DFT-PBEsol gives AsIn6P2Sb3 (Pmm2, No. 25) a calculated band gap of 0.00 eV.
DFT-PBE predicts that AlB2-type TiB2 (P6/mmm) (remark: without LO-TO splitting) has a top optical phonon of 884 cm-1.
HSE06@PBE gives Mg2O6SiSn (Cm, No. 8) a calculated smallest direct gap of 4.089 eV.
DFT-PBEsol predicts that Pd5SiSn (R3m, No. 160) (at 12 GPa) has a density of states within about 0.2 eV of the Fermi level of 0.365 states/eV per atom.
PET-MAD-S 1.6 (machine-learned potential) gives N2NbTa (P-6m2, No. 187) ((11-20) biaxial strain, ε = +2%) a volume of 11.0 Å³/atom.
DFT-PBE gives SiSn (P3m1, No. 156) ((0001) biaxial strain, ε = +3%) a volume of 29.1 Å³/atom.
r2SCAN+rVV10 predicts that Mo2SeTa2Te7 (Pm, No. 6) ((001) biaxial strain, ε = +1.5%) has a longest distance from Te to its first shell of neighbours of 2.892 Å and a strain normal to the (001) plane of -1.590 %.
DFT-PBE predicts that Fe2Pd (C2/m, No. 12) (remark: not the ground state) has a density of states within about 0.4 eV of the Fermi level of 1.083 states/eV per atom and a largest spin moment on one atom of 2.275 μB.
DFT (LDA) gives BiFeO3 (P4mm) (at 2 GPa) a largest spin moment on one atom of 3.592 μB. Experimentally, BiFeO3 (rhombohedrally distorted perovskite, R3c) at ambient pressure has an ordered moment of 4.11 μB (single crystal, for Fe).
SevenNet-0 (machine-learned potential) predicts that Al2GaInO6 (P-6m2, No. 187) (remark: without LO-TO splitting) has a top optical phonon of 813 cm-1.
DFT-PBEsol gives Bi2Fe2Sr (I4/mmm, No. 139) a resistivity times mean free path, ρλ (mean over directions) of 21.99 10⁻¹⁶ Ω m², a resistivity times mean free path, ρλ (in the basal plane) of 15.77 10⁻¹⁶ Ω m² and a resistivity times mean free path, ρλ (along c) of 104.6 10⁻¹⁶ Ω m².
HSE06@PBE predicts that CdTe2Zn (R3m, No. 160) ((0001) biaxial strain, ε = -2%) has a calculated band gap of 1.35 eV.
DFT-PBEsol gives Fe4InNaO8 (F-43m, No. 216) (remark: not the ground state) a density of 5.101 g/cm³, a mean distance to the nearest neighbour of 2.019 Å, a lattice constant a of 8.604 Å and a mean distance from the Na site to its 4 nearest neighbours of 2.127 Å.
r2SCAN+D3(BJ) gives AsI3 (R-3, No. 148) (remark: doubtful) a mean distance to the nearest neighbour of 2.670 Å, a shortest distance from As to its first shell of neighbours of 2.670 Å and a longest distance from As to its first shell of neighbours of 3.211 Å.
DFT-PBE predicts that CoSb3Zr5 (P63/mcm, No. 193) has a volume of 20.8 Å³/atom.
DFT-PBEsol predicts that LaO6Sn2Ta (Pmm2, No. 25) has an energy of formation of -2.25 eV/atom.
optB88-vdW gives tetragonal PbTiO3 (P4mm) (+0.8% uniaxial strain along [110]) (remark: doubtful) a mean electron mass of 0.78 m_e.
PET-OMat-S (machine-learned potential) predicts that CuRuTa2 (P4mm, No. 99) has a volume of 15.6 Å³/atom.
PW91 gives Na5MnO4 (Pmn21) (spins alternating (001) planes) (remark: doubtful: it includes the strain energy of another functional's geometry) an energy relative to the ferromagnetic start of -3.26 meV per Mn atom.
DFT-PBE gives Au3Ba2O8Sb3 (R32, No. 155) an energy of formation of -1.02 eV/atom.
DFT-PBE predicts that CuMg4O5 (I4/m, No. 87) has a density of 4.148 g/cm³, a mean distance to the nearest neighbour of 2.108 Å, a lattice constant a of 6.747 Å, a lattice constant c of 4.235 Å and a mean distance from the Cu site to its 6 nearest neighbours of 2.152 Å.
PW91 gives AlLiN4Si2 (I-4, No. 82) a calculated smallest direct gap of 3.674 eV.
SevenNet-0 (machine-learned potential) predicts that Al2As3Ga4P3 (P-4m2, No. 115) has a lowest optical phonon at the zone centre (negative if imaginary) of 53.77 cm⁻¹.
DFT-r2SCAN gives GePd2Pt2Si3 (Pm, No. 6) (at 20 GPa) a volume of 13.9 Å³/atom.
SevenNet-l3i5 (machine-learned potential) predicts that GeSi3O8 (Pmmm) (+2.25% shear strain between [001] and [100]) (remark: without LO-TO splitting) has a top optical phonon of 902 cm-1.
PBEsol0 gives SnSi3 (R3m) (-3% uniaxial strain along [0001]) a calculated smallest direct gap of 1.441 eV.
DFT-PBE predicts that SiO2 (Imma) (-0.8% biaxial strain in the (100) plane) has a lattice constant a of 5.320 Å, a lattice constant b of 9.606 Å, a lattice constant c of 8.858 Å, a density of 1.763 g/cm³, a mean distance to the nearest neighbour of 1.613 Å and a shortest distance from O to its first shell of neighbours of 1.604 Å. In experiments on unstrained SiO2 (amorphous, fused silica), the density is 2.21 g/cm³ (298 K).
PBE+D3(BJ) predicts that Cl4Sn (P2/c, No. 13) has a density of 3.179 g/cm³, a lattice constant a of 6.349 Å, a lattice constant b of 7.263 Å, a lattice constant c of 6.219 Å, a β of the conventional cell of 108.4 ° and a mean distance from the Sn site to its 6 nearest neighbours of 2.495 Å.
DFT-r2SCAN predicts that ScAlNb2O8 (Cm) (on the lattice of LuAlNb2O8) has a mean distance to the nearest neighbour of 1.916 Å and a mean distance from the Sc site to its 6 nearest neighbours of 2.108 Å.
DFT-PBEsol predicts that Ga2Sr (P6/mmm, No. 191) (under uniaxial strain of -3% in the [1-100] direction) has a volume of 24.8 Å³/atom.
PBE+D3(BJ) gives OZn a bulk modulus of 134 GPa. When it is measured, the bulk modulus is 144.7 GPa (optical interferometry).
DFT (LDA) gives F2Sn (P41212, No. 92) (uniaxial ε_[100] = +1.6%, ε⊥ = 0) (remark: doubtful: it includes the strain energy of another functional's geometry) an energy relative to the unstrained cell of 5.323 meV/atom.